Simulation summary

DFT-LDA predicts that ideal beta-cristobalite germanium(IV) oxide (remark: doubtful) has a V/N of 21.0 Å³ per atom. In the lab, GeO2 (P42/mnm) shows a volume of 9.21 Å³/atom (diffraction).
DFT (PBE) predicts that GaNbGe$_2$ (P6$_3$mc) has a V/N of 19.7 Å³ per atom.
DFT (PBEsol) gives chromium gallium carbide MAX phase (-3% [1-100] uniaxial strain) a V/N of 10.6 Å³ per atom.
DFT (PBEsol) gives Cd$_5$ZnS$_6$ (P3m1) (under biaxial strain of +0.5% in the (0001) plane) a V/N of 23.9 Å³ per atom.
r2SCAN+D3(BJ) predicts that ordered Cd$_{0.5}$Hg$_{0.5}$S (P3m1) has a V/N of 25.5 Å³ per atom.
r2SCAN meta-GGA gives C14 HfOs$_2$ a V/N of 16.5 Å³ per atom.
RPBE gives La$_3$Si$_2$N$_3$O$_4$ (Immm) a V/N of 12.4 Å³ per atom.
PET-OMat-S (machine-learned potential) gives AgAuCd$_2$As$_2$ (R3m) a V/N of 22.3 Å³ per atom.
PET-OMat-S (machine-learned potential) gives ordered Sc$_{0.875}$In$_{0.125}$N (C2/m) a V/N of 11.7 Å³ per atom.
DFT (PBE) predicts that LaScF$_6$ (P2/m) has a V/N of 15.2 Å³ per atom.
PET-OMat-S (machine-learned potential) predicts that cubic rubidium lead trichloride (at 0.5 GPa) has a V/N of 36.4 Å³ per atom.
AM05 gives Mn (elemental manganese) (Fm-3m) (at 8 GPa) (remark: doubtful) a V/N of 10.0 Å³ per atom. In the lab, Mn (I-43m) at ambient pressure shows a volume of 12.21 Å³/atom (298 K, diffraction).
DFT (PBE) gives TiHfGe2 (Cmmm) (at 5 GPa) a V/N of 16.9 Å³ per atom.
DFT (PBEsol) gives Ta3NbO10 (Pm) (+3% biaxial strain in the (100) plane) a V/N of 14.3 Å³ per atom.
r2SCAN meta-GGA predicts that ZrTiWSi$_6$ (P2) (under biaxial strain of -0.75% in the (001) plane) has a V/N of 14.4 Å³ per atom.
DFT-LDA gives Pb$_8$C$_7$Ge (P3m1) a V/N of 19.8 Å³ per atom.
revPBE gives B3 titanium(III) nitride a V/N of 12.3 Å³ per atom. As measured, TiN (Fm-3m) has a volume of 9.49 Å³/atom (diffraction).
MACE-MPA-0 (machine-learned potential) predicts that ordered Ga$_{0.5}$Al$_{0.5}$Sb (P3m1) has a V/N of 29.9 Å³ per atom.
PET-OMAD-S (machine-learned potential) predicts that anatase TiO2 (I41/amd) (at 6 GPa) has a V/N of 10.9 Å³ per atom. When TiO2 (I41/amd) at ambient pressure is measured, the volume is 12.01 Å³/atom (diffraction).
PET-OMAD-S (machine-learned potential) predicts that Cu$_3$TeS$_3$Cl (R3m) (under biaxial strain of +3% in the (0001) plane) has a V/N of 20.2 Å³ per atom. In experiments on unstrained Cu3TeS3Cl (R3m), the volume is 20.34 Å³/atom (293 K, diffraction).
PET-OMAD-S (machine-learned potential) predicts that GeSi3 (P3m1) has a V/N of 20.6 Å³ per atom.
PBE+D3(BJ) predicts that Sb$_{16}$Te$_3$ (R-3m) (under biaxial strain of +2% in the (0001) plane) has a V/N of 30.7 Å³ per atom.
PET-OMat-S (machine-learned potential) predicts that ordered In$_{0.75}$Ga$_{0.25}$P (P-43m) has a V/N of 25.0 Å³ per atom.
DFT (PBEsol) gives Au$_4$In$_7$Sb (Amm2) (+3% [010] uniaxial strain) a V/N of 23.9 Å³ per atom.
DFT (PBE) predicts that Mn$_9$Pd$_2$Pb (Imm2) has a V/N of 14.3 Å³ per atom.
PET-OMAD-S (machine-learned potential) gives La$_3$Ag$_3$Si$_2$Ge (P-6) (under biaxial strain of +1% in the (0001) plane) a V/N of 22.1 Å³ per atom.
GFN1-xTB (tight binding) predicts that hcp titanium (under biaxial strain of -2.4% in the (0001) plane) has a V/N of 17.8 Å³ per atom. In experiments on unstrained Ti (P63/mmc), the volume is 17.66 Å³/atom (diffraction).
PET-MAD-S 1.6 (machine-learned potential) predicts that W$_2$NbCN$_2$ (Pm) has a V/N of 11.2 Å³ per atom.
PET-MAD-S 1.6 (machine-learned potential) predicts that LaPd$_3$B (Pm-3m) (at 4 GPa) has a V/N of 16.3 Å³ per atom. When LaPd3B (Pm-3m) at ambient pressure is measured, the volume is 15.13 Å³/atom (diffraction).
DFT (PBE) gives FePd (iron palladium) (Pm-3m) (remark: not the ground state) a V/N of 14.2 Å³ per atom.
PBE+D3(BJ) predicts that Mo2ReS8W (P-6m2) has a V/N of 17.2 Å³ per atom.
DFT (PBE) predicts that GeSi3O8 (P2/m) (+2% biaxial strain in the (001) plane) has a V/N of 8.6 Å³ per atom.